Calculated properties

CrInTe4 (P2/m) by HSE06 -> net magnetic moment 0.00 μB/atom
HgZn2Te3 (Cm), ordered, space group Cm by PET-OMat-S (machine-learned potential) -> volume 31.9 Å³/atom
CuZrF6 (R-3) by rev-vdW-DF2 -> volume 13.8 Å³/atom
6R-TaS2, -3% equibiaxial strain in (0001) by r2SCAN+D3(BJ) -> lattice constant a 3.241 Å, lattice constant c 36.08 Å, density 7.438 g/cm³, mean distance to the nearest neighbour 2.443 Å, shortest distance from S to its first shell of neighbours 2.441 Å, longest distance from S to its first shell of neighbours 2.447 Å; vs lab value: unstrained TaS2 (2s, P63/mmc): density 6.93 g/cm³ (x-ray); unstrained TaS2 (hR6, R3m): a = 3.335, c = 35.85 Å (hexagonal cell)
CdGa4Sb4Se (Cm) by r2SCAN+D3(BJ) (remark: doubtful: it includes the strain energy of another functional's geometry) -> formation energy -0.30 eV/atom
VSeS (Pm), on the lattice of TaSeS by HSE06+D3(BJ) -> largest spin moment on one atom 1.330 μB
SrLaScO4 (I4mm) by WC -> mean electron effective mass 0.71 m_e
C7H7Cl2CuN7 (P-1), at 3 GPa by CHGNet 0.3.0+D3(BJ) (machine-learned potential) -> volume 9.2 Å³/atom; vs lab value: C7H7Cl2CuN7 (P-1) at ambient pressure: volume 12.40 Å³/atom (173 K, diffraction)
Al2SnGeSb2Te8 (Pm) by SevenNet-0 (machine-learned potential) (remark: doubtful: it includes the strain energy of another functional's geometry) -> formation energy -0.25 eV/atom
VNi3 (P63/mmc) by HSE06 -> bulk modulus 238 GPa
Na3CaYSe4 (P-43m) by optB88-vdW -> calculated smallest direct gap 2.703 eV
KO (Cmce), under uniaxial strain of +1.5% in the [100] direction, other dimensions fixed by HSE06 -> mean distance to the nearest neighbour 2.095 Å, shortest distance from O to its first shell of neighbours 1.494 Å, longest distance from O to its first shell of neighbours 1.494 Å
MgHf2N (R-3m), initial space group C2/m by r2SCAN -> formation energy -0.98 eV/atom
PbSn2Te3 (P-3m1) by HSEsol -> calculated band gap 0.36 eV
Ga2S3 (I41md), under uniaxial strain of +1% in the [001] direction by HSE06 -> calculated band gap 3.68 eV; vs lab value: unstrained Ga2S3 (Cc): band gap 3.2 eV
In5N2As2Sb (R3m), -1% uniaxial strain along [0001] by HSE06 -> calculated band gap 0.00 eV
CrSi2 (P4/mmm) by PBEsol (remark: not the ground state) -> net magnetic moment 0.52 μB/atom
SrPdBr6 (R-3) by HSE06 -> formation energy -1.02 eV/atom
CBr4N2S3 (Pna21), at 1 GPa by r2SCAN+D3(BJ) (remark: doubtful) -> hole mass (harmonic mean over directions) 2.547 m_e
AgBi3S5 (C2/m), +1.5% biaxial strain in the (100) plane by PET-MAD-S 1.6 (machine-learned potential) -> energy relative to the unstrained cell 2.016 meV/atom, mean in-plane stress, positive in tension 0.847 GPa
Au3AsSe4 (P-43m) by PBEsol -> Poisson's ratio (Hill average) 0.439, longitudinal speed of sound in a polycrystal 3.186 km/s, transverse speed of sound in a polycrystal 1.055 km/s, elastic Debye temperature 121.6 K
PdSn4 (Ccce), under uniaxial strain of +3% in the [100] direction by vdW-DF-C09 (remark: doubtful) -> energy relative to the unstrained cell 5.224 meV/atom
CaAsP2 (P-1) by evGW0@PBEsol -> calculated smallest direct gap 1.458 eV
SnF4 (C2/c), at 3 GPa by HISS (remark: doubtful) -> hole mass (harmonic mean over directions) 2.463 m_e
Ti3Pt2NiSi3 (P3m1), under uniaxial strain of -2% in the [11-20] direction by r2SCAN -> lattice constant a 4.082 Å, lattice constant c 10.05 Å, density 7.861 g/cm³, mean distance to the nearest neighbour 2.448 Å, shortest distance from Ni to its first shell of neighbours 2.382 Å, longest distance from Ni to its first shell of neighbours 2.493 Å
Ba2AlO4 (I4/mmm) by r2SCAN -> lattice constant a 3.942 Å, lattice constant c 13.18 Å, density 5.929 g/cm³, mean distance to the nearest neighbour 2.162 Å
Mg2TiVIr2Zn2 (P-4m2) by SOGGA -> formation energy -0.30 eV/atom
ordered Ga0.25Sc0.25Al0.5N (I-4m2) by SCAN -> mean electron effective mass 0.32 m_e
Al4Pb (P-3m1) by MACE-MPA-0 (machine-learned potential) (remark: without LO-TO splitting) -> highest zone-center phonon frequency 210 cm-1
Ba2BiBr (R-3m), -1% equibiaxial strain in (0001) by PBEsol -> energy relative to the unstrained cell 0.994 meV/atom, mean in-plane stress, positive in tension -0.367 GPa
V4Co5Bi5 (I-4) by PET-OMat-S (machine-learned potential) -> shear modulus (Hill average) 45.80 GPa, Young's modulus (Hill average) 118.5 GPa, elastic constant C11 158.4 GPa, elastic constant C12 67.46 GPa, elastic constant C13 59.16 GPa, elastic constant C33 175.5 GPa
UAl3 (Pm-3m), under uniaxial strain of +1.5% in the [001] direction by r2SCAN (remark: not the ground state; doubtful) -> mean Fermi velocity 3.972 10⁵ m/s